First-principles data

LaI3 (space group #176); GGA-PBEsol; theoretical band gap: 2.23 eV [measured: LaI3 (Cmcm): band gap = 3.3 eV]
ZrS2 (space group #14), -1.6% biaxial strain in the (010) plane; PBE0@PBE; theoretical band gap: 2.07 eV [measured: unstrained ZrS2 (1T, P-3m1): band gap = 1.7 eV]
LaFeSi (space group #129), +1% uniaxial strain along [110]; GGA-PBE; theoretical band gap: 0.00 eV
orthorhombic perovskite BaTiO3, -4.5% biaxial strain in the (010) plane, other dimensions held; HSEsol; theoretical band gap: 3.54 eV [measured: unstrained BaTiO3 (tetragonal perovskite): band gap = 3.2 eV (approximate value)]
LaNi3 (space group #166), +1% biaxial strain in the (0001) plane; GGA-PBE; theoretical band gap: 0.00 eV
MgCd (space group P3m1); GGA-PBE; theoretical band gap: 0.00 eV
Zr3GeO8 (space group #38); GGA-PBEsol; theoretical band gap: 2.47 eV
Ga5AlN6 (space group #156), -2.4% biaxial strain in the (0001) plane; GGA-PBEsol; theoretical band gap: 2.20 eV
ceria (CeO2) (space group #225), +1% biaxial strain in the (111) plane; PBEsol+SOC; theoretical band gap: 1.88 eV [measured: unstrained CeO2 (Fm-3m): band gap = 3.19 eV]
TaMo3S6Se2 (space group Pm), +2% biaxial strain in the (001) plane, other dimensions held; optB88-vdW; theoretical band gap: 0.00 eV
WMoO6 (space group P4mm); GGA-PBE; theoretical band gap: 0.19 eV
Ga6AlP3As4 (space group #160), -3% uniaxial strain along [11-20]; AM05; theoretical band gap: 0.99 eV
BiSbSe2Te (space group R3m), +2.4% biaxial strain in the (0001) plane, other dimensions held; B3LYP; theoretical band gap: 1.06 eV [measured: unstrained BiSbSe2Te (phase not stated): band gap = 0.3 eV (single crystal, approximate, bulk gap of topological insulator)]
Ti2GeO6 (space group C222), -1.2% uniaxial strain along [100]; GLLB-SC; theoretical band gap: 6.30 eV
TiPt3Si4 (space group Pm), -2.25% biaxial strain in the (001) plane; WC; theoretical band gap: 0.00 eV
2H-SiC (space group P63mc), +1.5% biaxial strain in the (0001) plane; PBE0@PBE; theoretical band gap: 3.95 eV [measured: unstrained SiC (2H, P63mc): band gap = 3.2 eV]
t-ZrO2; DFT-LDA; theoretical band gap: 3.89 eV [measured: band gap = 5.8 eV (tetragonal)]
zinc-blende GaN, at 1.5 GPa; HSEsol; theoretical band gap: 2.66 eV [measured: GaN (zinc-blende, F-43m) at ambient pressure: band gap = 3.27 eV (approximate value)]
SrPbTi2O6 (space group #25); HSEsol; theoretical band gap: 3.35 eV [measured: Pb0.5Sr0.5TiO3 (alloy): optical gap = 3.55 eV (film)]
Ti2PdNiSi4 (space group #6), at 4.5 GPa; GGA-PBEsol; theoretical band gap: 0.00 eV
Ge2Si (space group #156), +2% uniaxial strain along [11-20]; PBE0; theoretical band gap: 1.27 eV
AlB5N6 (space group P-62m), -4.5% uniaxial strain along [1-100]; HSE06@PBE; theoretical band gap: 5.03 eV
BiVBr6, freestanding sheet, +3% uniaxial strain along a shortest lattice vector, other dimensions held; GGA-PBEsol (remark: doubtful: the gap is so narrow that the bands may be crossed or inverted); theoretical band gap: 0.09 eV
InGaN2 (space group #8), -3% uniaxial strain along [001]; HSE06@PBE; theoretical band gap: 1.54 eV [measured: In0.5Ga0.5N (alloy, wurtzite, P63mc): band gap = 1.75 eV (film, 295 K, optical absorption)]
HfO2 (space group P42/nmc); B3LYP; theoretical band gap: 6.67 eV [measured: HfO2 (phase not stated): band gap = 5.93 eV]
Cd3MgSn2O8 (space group #6), -2% biaxial strain in the (100) plane; PW91; theoretical band gap: 1.04 eV
In2AlSb3 (space group #156); HSE; theoretical band gap: 0.76 eV
chalcopyrite CdSiAs2; B3LYP; theoretical band gap: 1.44 eV [measured: band gap = 1.55 eV (chalcopyrite, at Γ)]
Ta3W2Ru5 (space group P2/m), at 16 GPa; LDA (VWN); theoretical band gap: 0.00 eV
HfPtS4 (space group #10); GW (G₀W₀@PBE); theoretical band gap: 1.36 eV
Hf2Zr2NbN5 (space group #139); optB88-vdW; theoretical band gap: 0.00 eV
AuTlAsCl (space group #156); DFT-LDA; theoretical band gap: 0.00 eV